Calculated properties

| Crystal | Symmetry | Case | Theory | Remark | Result | observed |
|---|---|---|---|---|---|---|
| Al4AsP2Sb | R3m | -1.5% biaxial strain in the (0001) plane | HSE06 | - | calculated smallest valence-to-conduction band gap at the same k-point 1.470 eV | - |
| MgTiO3 | C2/m | - | AM05 | doubtful | effective mass of electrons 1.55 m_e | - |
| Ca6Se5 | C2/m | - | MACE-MPA-0+D3(BJ) (machine-learned potential) | - | compression modulus 46 GPa | - |
| AuInSb | P4/nmm | - | rSCAN | - | ΔEf -0.08 eV per atom | - |
| N4NbTa2Ti | Pmm2 | - | PBEsol | - | ΔEf -1.40 eV per atom | - |
| B19 IrMo | Pmma | +1% biaxial strain in the (001) plane | HSEsol+SOC | - | DOS near EF (about ±0.2 eV) 0.518 states/eV per atom; ⟨vF⟩ 6.393 10⁵ m/s; E(ε) − E(0) 6.773 meV atom⁻¹; average in-plane stress (tensile positive) 7.543 GPa | - |
| PtAu | P4/nmm | - | optB88-vdW | - | DOS near EF (about ±0.2 eV) 0.984 states/eV per atom; ⟨vF⟩ 3.712 10⁵ m/s | - |
| Fe2GaGe | Fm-3m | - | HSE06 | - | DOS near EF (about ±0.2 eV) 0.260 states/eV per atom; ⟨vF⟩ 7.518 10⁵ m/s; Voigt–Reuss–Hill shear modulus 110.7 GPa; Young's modulus E in the Hill approximation 284.7 GPa; elastic stiffness constant C11 394.0 GPa; elastic stiffness constant C12 134.8 GPa | - |
| LiGe2H3O5 | P1 | - | r2SCAN | - | static dielectric constant ε0 7.4 | - |
| HfO6Si2 | Cm | - | PBEsol | - | compression modulus 191 GPa | - |
| AlSe | Pnnm | - | evGW0@PBEsol | - | calculated band gap Eg 2.54 eV | - |
| Au5Mn | P-62m | at 6 GPa | PBEsol+SOC | - | magnetic moment per atom 0.71 μB/atom | - |
| CaCdSi | Cmcm | - | MACE-MPA-0 (machine-learned potential) | doubtful: it relaxed to a cell whose proportions differ from the given one's by over 8% | atomic volume 22.7 Å3/atom | - |
| CuF6LiSr | P312 | - | WC | - | effective mass of electrons 4.28 m_e | - |
| MgCdSTe | P3m1 | +1% uniaxial strain along [0001], other dimensions held | optPBE-vdW | - | frequency of the lowest Γ-point optical mode (negative values denote imaginary frequencies) 40.18 cm⁻¹ | - |
| CuO3Sr2 | Immm | +2% uniaxial strain along [001] | r2SCAN | without LO-TO splitting | highest-frequency Γ mode without LO–TO splitting 542 cm⁻¹ | - |
| NiSbSn | F-43m | - | r2SCAN+rVV10 | - | atomic volume 20.6 Å3/atom | - |
| AlPd2Ta | P4/mmm | - | LDA | - | ΔEf -0.62 eV per atom | - |
| N6Sr | Fddd | - | r2SCAN | - | cell parameter a 6.108 Å; lattice constant b 11.57 Å; c lattice constant 11.81 Å; crystal density 2.732 g/cm^3; average nearest-neighbor distance 1.386 Å | a = 6.12, b = 11.546, c = 11.826 Å (single crystal, single-crystal X-ray diffraction, on the paper's own axes), density 2.73 g/cm³ |
| stannite Cu2S4SnZn | - | +1.5% uniaxial strain along [100] | N12 | - | atomic volume 19.5 Å3/atom | unstrained Cu2S4SnZn (I-4): volume 20.02 Å³/atom (293 K, diffraction) |
| In2O6SnZn | R3 | +2.4% uniaxial strain along [0001], other dimensions held | r2SCAN | without LO-TO splitting | highest-frequency Γ mode without LO–TO splitting 619 cm⁻¹ | - |
| FeMnZn4 | P4/mmm | +1.6% uniaxial strain along [100] | PBEsol | - | atomic volume 12.8 Å3/atom | - |
| Cd2Pb2S3Se | C2 | on the lattice of Cd2Hg2SeS3 | PET-MAD-S 1.6 (machine-learned potential) | - | frequency of the lowest Γ-point optical mode (negative values denote imaginary frequencies) -44.92 cm⁻¹ | - |
| Pb3Se2Te3Zn2 | R3m | - | HSE06 | - | calculated smallest valence-to-conduction band gap at the same k-point 1.102 eV; harmonic mean of the directional hole effective masses 0.339 m_e | - |
| AlO4W | Cmmm | +3.6% biaxial strain in the (010) plane, other dimensions held | HSE06 | - | calculated band gap Eg 0.00 eV | - |
| Na3Hg2In3Te8 | P-4 | - | r2SCAN | - | calculated band gap Eg 0.88 eV | - |
| Au2CuIn2Sn | R3m | - | PET-MAD-S 1.6 (machine-learned potential) | - | atomic volume 21.9 Å3/atom | - |
| AgHf2LiPd2 | Amm2 | - | r2SCAN | - | frequency of the lowest Γ-point optical mode (negative values denote imaginary frequencies) 28.05 cm⁻¹ | - |
| Ag3K3Sb2 | R-3m | - | PBEsol | - | harmonic mean of the directional hole effective masses 0.520 m_e; Voigt–Reuss–Hill shear modulus 11.11 GPa; Young's modulus E in the Hill approximation 28.57 GPa; elastic stiffness constant C11 40.05 GPa; elastic stiffness constant C12 12.95 GPa; elastic stiffness constant C13 13.28 GPa | - |
| Be2BiP3Sn2 | C2 | - | PET-MAD-S 1.6 (machine-learned potential) | - | ΔEf -0.13 eV per atom | - |
| Mo2NbSe8W | Pmm2 | - | PBEsol | - | DOS near EF (about ±0.4 eV) 0.332 states/eV per atom | - |
| Sr2GaTaO6 | C2/m | - | r2SCAN | - | calculated band gap Eg 4.55 eV | - |